Calculated properties

Q: What does hybrid DFT (HSE06) give for Ti2Si (I4/mcm)?
A: The density of states within about 0.2 eV of the Fermi level is 0.341 states/eV per atom.

Q: What does DFT-PBEsol give for BaPtSb2 (P2/m) (on the lattice of BaPtAs2)?
A: The density of states within about 0.2 eV of the Fermi level is 0.206 states/eV per atom.

Q: What does r2SCAN+D3(BJ)+SOC give for SnTiS2Te2 (P3m1, No. 156) (fixed ZrSnS2Te2 cell)?
A: The density of states within about 0.2 eV of the Fermi level is 0.187 states/eV per atom.

Q: What does r2SCAN+SOC give for Sc4As3Se (Pm-3m, No. 221)?
A: The density of states within about 0.2 eV of the Fermi level is 0.221 states/eV per atom.

Task: estimate the DFT-PBEsol result for FeV5 (Cmmm, No. 65).
Answer: density of states within about 0.2 eV of the Fermi level 0.987 states/eV per atom, shear modulus (Hill average) 56.66 GPa, Young's modulus (Hill average) 156.5 GPa, Poisson's ratio (Hill average) 0.381, longitudinal speed of sound in a polycrystal 6.485 km/s and transverse speed of sound in a polycrystal 2.846 km/s

Q: What does DFT-PBEsol give for hexagonal Mn3Ge (P63/mmc) (-1.2% biaxial strain in the (11-20) plane)?
A: The density of states within about 0.2 eV of the Fermi level is 1.276 states/eV per atom, the spin polarisation near the Fermi level is 51.68 %, the largest spin moment on one atom is 1.439 μB, the energy relative to the unstrained cell is 3.427 meV/atom and the mean in-plane stress, positive in tension is -3.993 GPa.
Measurements on unstrained Mn3Ge (hexagonal, breathing kagome, P63/mmc) find an ordered moment of 2.2 μB (for Mn, 10 K, polarized neutron diffraction).

Task: estimate the DFT (LDA) result for tetragonal Fe2B (under an applied pressure of 4 GPa).
Answer: density of states within about 0.2 eV of the Fermi level 0.742 states/eV per atom, spin polarisation near the Fermi level -25.68 % and largest spin moment on one atom 2.029 μB
Experimentally, Fe2B (tetragonal CuAl2-type, I4/mcm) at ambient pressure has an ordered moment of 1.9 μB (for Fe).

Task: estimate the r2SCAN+SOC result for Fe3W (Pm-3m, No. 221).
Answer: density of states within about 0.2 eV of the Fermi level 0.556 states/eV per atom, largest spin moment on one atom 1.683 μB and largest orbital moment on one atom, in size 0.051 μB

Task: estimate the SCAN result for Pd2AuGaSn (P3m1).
Answer: density of states within about 0.2 eV of the Fermi level 0.373 states/eV per atom

Task: estimate the DFT-PBEsol result for W5Ti2 (R-3m, No. 166).
Answer: density of states within about 0.2 eV of the Fermi level 0.806 states/eV per atom, shear modulus (Hill average) 95.47 GPa, Young's modulus (Hill average) 254.6 GPa, elastic constant C11 372.4 GPa, elastic constant C12 196.4 GPa and elastic constant C13 185.2 GPa

Task: estimate the rev-vdW-DF2 result for Al2Rh6B (Fm-3m, No. 225).
Answer: density of states within about 0.2 eV of the Fermi level 0.734 states/eV per atom

Q: What does DFT (r2SCAN) give for ordered Sr0.5Ca0.5LiSn (P-3m1, No. 164)?
A: The density of states within about 0.2 eV of the Fermi level is 0.533 states/eV per atom, the shear modulus (Hill average) is 23.88 GPa, the Young's modulus (Hill average) is 57.49 GPa, the Poisson's ratio (Hill average) is 0.204, the longitudinal speed of sound in a polycrystal is 4.071 km/s and the transverse speed of sound in a polycrystal is 2.483 km/s.

Task: estimate the WC result for InZn2Ti3 (Cmmm, No. 65).
Answer: density of states within about 0.2 eV of the Fermi level 1.091 states/eV per atom, spin polarisation near the Fermi level -2.16 % and largest spin moment on one atom 0.114 μB

Task: estimate the DFT-PBEsol result for Hf3CuAl3Si2 (P-62m).
Answer: density of states within about 0.2 eV of the Fermi level 0.336 states/eV per atom, shear modulus (Hill average) 79.57 GPa, Young's modulus (Hill average) 201.0 GPa, elastic constant C11 228.4 GPa, elastic constant C12 102.6 GPa and elastic constant C13 97.65 GPa

Task: estimate the AM05 result for Sn2Rh (I4/mcm, No. 140).
Answer: density of states within about 0.2 eV of the Fermi level 0.398 states/eV per atom

Q: What does DFT-PBEsol give for ScMg4Sr (F-43m, No. 216) ([110] axis strained uniaxially by +1.6%)?
A: The density of states within about 0.2 eV of the Fermi level is 0.883 states/eV per atom, the energy relative to the unstrained cell is 1.229 meV/atom and the uniaxial stress, positive in tension is 0.858 GPa.